Simulation summary

| compound | space group | system | method | remark | result | measured |
|---|---|---|---|---|---|---|
| Mg2CdZn2O5 | R3m | - | DFT-r2SCAN | - | hole effective mass (harmonic mean over directions) 0.794 mₑ | - |
| SrHfV2O8 | C2/m | uniaxial [001] strain of -0.75% | DFT-PBEsol | - | static dielectric constant ε0 13.3 | - |
| Sr2SeF2 | I4/mmm | - | DFT-PBEsol | - | ΔHf -3.16 eV per atom | - |
| cubic niobium-tin | - | - | LAK | - | volume per atom 19.5 Å³ per atom | volume = 18.49 Å³/atom (diffraction) |
| SrCu2Zn | R-3m | - | vdW-DF-cx | - | volume per atom 19.9 Å³ per atom | - |
| LuTi2Ga4 | I4/mmm | - | DFT (LDA) | doubtful: it includes the strain energy of another functional's geometry | ΔHf -0.57 eV per atom | - |
| Ge4RuP4 | P1 | - | PET-MAD-S 1.6 (machine-learned potential) | without LO-TO splitting | ω_max(Γ) 381 1/cm | - |
| TiTa2Sb | P42/mmc | - | optB88-vdW | - | DOS within ~0.2 eV of EF 1.155 states/eV per atom | - |
| BaPtTe6 | P-1 | - | DFT-HSE06 | - | calculated smallest direct gap 1.098 eV | - |
| RuAl2 | P4/mmm | - | DFT-HSE06 | - | DOS within ~0.4 eV of EF 0.286 states/eV per atom; highest Γ-point phonon frequency of the simulation cell 411.3 1/cm | - |
| GeSi2C3 | P3m1 | - | MACE-MPA-0 (machine-learned potential) | - | volume per atom 11.1 Å³ per atom | - |
| LT-TiPtGe | - | uniaxial [001] strain of +2% | DFT-PBEsol | without LO-TO splitting | ω_max(Γ) 248 1/cm | - |